Calculated properties

X2-Y2SiO5, ε_biax = +2% in the (001) plane; SevenNet-l3i5 (machine-learned potential); volume: 14.2 Å³/atom [experimental value: unstrained Y2SiO5 (C2/c): volume = 13.32 Å³/atom (diffraction)]
Rb3NbO4 [I-42m], +3% biaxial strain in the (100) plane; vdW-DF-C09; volume: 24.2 Å³/atom
HfMn2Ga5 [I4/mmm], spins alternating (101) planes; r2SCAN; volume: 15.6 Å³/atom
Na2La2SbCl5 [I4/mmm], at 0.5 GPa; PBEsol+D3(BJ); volume: 30.7 Å³/atom
CH6BF4N3 [R3m]; HSE06+D3; volume: 9.0 Å³/atom [experimental value: volume = 9.73 Å³/atom (diffraction)]
PdAl8 [I4/mmm]; EAM (force field); volume: 16.4 Å³/atom
Ba7Y3S2 [Cmmm]; PBEsol; volume: 43.8 Å³/atom
LuRu2GeC [Cmcm]; HSE06; volume: 15.1 Å³/atom
RhAg3Cu4 [Pmm2]; PBEsol; volume: 13.7 Å³/atom
In2B3N5 [I-4m2], pressure: 8 GPa; PET-OMat-S (machine-learned potential); volume: 8.9 Å³/atom
NbWC2 [Pmm2], [100] axis strained uniaxially by +1%; r2SCAN; volume: 11.1 Å³/atom
ordered chalcopyrite ZnSnP2, ε_biax = -2% in the (001) plane; PBEsol+D3(BJ); volume: 21.2 Å³/atom
InSbTe2 [R3m]; r2SCAN+rVV10; volume: 32.7 Å³/atom
In6GaAs6Sb [R3m], +2.4% biaxial strain in the (0001) plane; BEEF-vdW; volume: 31.5 Å³/atom
MgCd3S2Se2 [R3m], ε_biax = +3% in the (0001) plane; PBEsol; volume: 21.2 Å³/atom
CaMnAlIn2 [P4/mmm]; rMS-RPBEl (remark: not the ground state; doubtful); volume: 23.3 Å³/atom
H3PS4 [Cm]; r2SCAN+D3(BJ); volume: 19.9 Å³/atom
Zr4CoPdP2 [Pm]; PET-OMat-S (machine-learned potential); volume: 17.5 Å³/atom
Ni2B [I4/mcm]; mBEEF; volume: 8.4 Å³/atom [experimental value: volume = 8.82 Å³/atom (diffraction)]
Tl2SbBi [P-4m2]; PET-OMAD-S (machine-learned potential); volume: 38.2 Å³/atom
HfIrNi [Cmcm]; HSE06; volume: 15.6 Å³/atom
LiVTe2 [P-6m2]; PBEsol; volume: 21.1 Å³/atom
Zr3CoBi [P2_1/m]; PBEsol; volume: 20.6 Å³/atom
W4Mo3 [R-3m], ε_biax = +1.2% in the (0001) plane; EAM (force field); volume: 16.1 Å³/atom
BaV4O6 [P4/mmm]; PBEsol; volume: 10.7 Å³/atom
V4WC4N [R-3m]; PBEsol; volume: 9.0 Å³/atom
Sc2Hg3Sb4 [P-43m], [110] axis strained uniaxially by +3.6%; r2SCAN; volume: 32.2 Å³/atom
CoPd4Ni8 [C2/m]; EAM (force field); volume: 12.3 Å³/atom
VCd12 [Im-3]; PET-OMat-S (machine-learned potential); volume: 22.7 Å³/atom
MgScInSiO6 [R3]; PBEsol; volume: 10.2 Å³/atom
Ni3Ga [I4/mmm], [110] axis strained uniaxially by +0.75%; SOGGA11; volume: 12.4 Å³/atom
Sr6CTeCl6 [P4/mmm]; MS-B86bl; volume: 33.2 Å³/atom